We ran r2SCAN+rVV10 on Ru₄Zn₃NiP₄ [P4̄3m] and found that its cell volume per atom is 13.9 Å³/atom.
Experiment gives RbCl (Fm-3m) a volume of 35.63 Å³/atom (diffraction). We ran PET-OMAD-S (machine-learned potential) on RbCl [P6₃/mmc] and found that its cell volume per atom is 34.9 Å³/atom.
When ordered Hg₀.₁₂₅Zn₀.₈₇₅S₀.₇₅Se₀.₂₅ [P3m1] is calculated with PET-OMAD-S (machine-learned potential), the cell volume per atom is 20.7 Å³/atom.
When CsKAgSb [Ama2] is calculated with vdW-DF3-opt2, the cell volume per atom is 37.3 Å³/atom.